We ran LDA on Ge2SiC (R3m, #160) and found that its atomic volume is 15.1 Å³/atom.
We ran GGA-PBEsol on half-Heusler NiMnSb (F-43m, #216) ([001] axis strained uniaxially by +2.4%) and found that its atomic volume is 16.5 Å³/atom. Experiment gives unstrained NiMnSb (F-43m) a volume of 17.23 Å³/atom (diffraction).
When rutile titania is calculated with GGA-PBEsol, the atomic volume is 10.4 Å³/atom. Experimentally, TiO2 (P42/mnm) has a volume of 10.40 Å³/atom (diffraction).
When SiN2O7 (P63/m, #176) is calculated with LDA, the atomic volume is 9.5 Å³/atom.
When CaZn3O4 (Amm2, #38) ((010) in-plane biaxial strain of +1%) is calculated with r²SCAN, the atomic volume is 13.8 Å³/atom.
When PbCdS2 (P-6m2, #187) is calculated with PBE+D3(BJ), the atomic volume is 31.1 Å³/atom.
We ran TPSS on In3PAsSb (Imm2, #44) ((001) in-plane biaxial strain of +1.5%) and found that its atomic volume is 30.7 Å³/atom.
When Cu3TaSe3S (R3m, #160) is calculated with GGA-PBEsol, the atomic volume is 21.5 Å³/atom.
When potassium hexahydridoplatinate (Fm-3m, #225) ((110) in-plane biaxial strain of +1.2%) is calculated with PET-OMat-S (machine-learned potential), the atomic volume is 15.6 Å³/atom.
We ran GFN1-xTB (tight binding) on W2S3Se (P3m1, #156) ((0001) in-plane biaxial strain of -1%) and found that its atomic volume is 17.1 Å³/atom.
When GaAl2Sb3 (Imm2, #44) ([010] axis strained uniaxially by +2%) is calculated with MACE-MPA-0 (machine-learned potential), the atomic volume is 30.1 Å³/atom.
When Pb4S2SeTe (Cmmm) is calculated with GGA-PBEsol, the atomic volume is 28.4 Å³/atom.
We ran PET-OMat-S (machine-learned potential) on KNaCl2 (P-3m1, #164) ((0001) in-plane biaxial strain of +0.75%) and found that its atomic volume is 27.9 Å³/atom.
We ran PET-OMat-S (machine-learned potential) on LiFeS2 (C2/m) (+1.5% biaxial strain in the (001) plane) and found that its atomic volume is 14.4 Å³/atom.
We ran GGA-PBEsol on VZrTiN3 (P3m1, #156) and found that its atomic volume is 9.8 Å³/atom.
We ran GGA-PBEsol on Pt2GeSi (Pmn21, #31) ([010] axis strained uniaxially by +0.75%) and found that its atomic volume is 15.6 Å³/atom.
We ran Tersoff (force field) on GeSi3 (Pmc21, #26) and found that its atomic volume is 20.6 Å³/atom.
We ran LDA on Ti2Al3C4 (P63/mmc, #194) and found that its atomic volume is 10.3 Å³/atom.
When La2S3 (Pnma) (+0.5% biaxial strain in the (001) plane) is calculated with LDA, the atomic volume is 23.7 Å³/atom. Measurements on unstrained La2S3 (Pnma) find a volume of 25.78 Å³/atom (diffraction).
We ran bond-order (force field) on Cd2SeTe (P3m1, #156) and found that its atomic volume is 30.7 Å³/atom.
When HfCo2 (Fd-3m, #227) (external pressure of 3 GPa) is calculated with LDA, the atomic volume is 12.4 Å³/atom. In the lab, HfCo2 (Fd-3m) at ambient pressure shows a volume of 13.68 Å³/atom (diffraction).
We ran MACE-MPA-0 (machine-learned potential) on LaBiScAlO6 (P4/n) and found that its atomic volume is 12.3 Å³/atom.
We ran PET-OMat-S (machine-learned potential) on Mg2Pb4S5Se (P3m1, #156) and found that its atomic volume is 31.8 Å³/atom.
We ran GGA-PBE on fcc copper ([110] axis strained uniaxially by +1.6%) and found that its atomic volume is 12.1 Å³/atom. Experiment gives unstrained Cu (Fm-3m) a volume of 11.81 Å³/atom (diffraction).
When Ag5PdSn2 (Pmm2, #25) is calculated with LDA, the atomic volume is 17.3 Å³/atom.
We ran GGA-PBE on SrSnTi2Se6 (P4/mmm, #123) (external pressure of 4.5 GPa) and found that its atomic volume is 23.6 Å³/atom.
We ran PET-OMat-S (machine-learned potential) on Mg5Zn3S7Se (P3m1, #156) and found that its atomic volume is 22.4 Å³/atom.
We ran GGA-PBE on Hf4CNS2 (P-3m1) and found that its atomic volume is 14.7 Å³/atom.
When skutterudite EuOs4Sb12 is calculated with r²SCAN, the atomic volume is 24.2 Å³/atom.
When Ni2GaAs (Pmn21) is calculated with PET-OMAD-S (machine-learned potential), the atomic volume is 13.2 Å³/atom.
When SnGe7C4 (P3m1, #156) is calculated with PET-MAD-S 1.6 (machine-learned potential), the atomic volume is 15.9 Å³/atom.
We ran r2SCAN+D3(BJ)-ATM on tantalum dioxide (P63/mmc, #194) and found that its atomic volume is 12.4 Å³/atom. In the lab, TaO2 (I41/a) shows a volume of 11.31 Å³/atom (diffraction).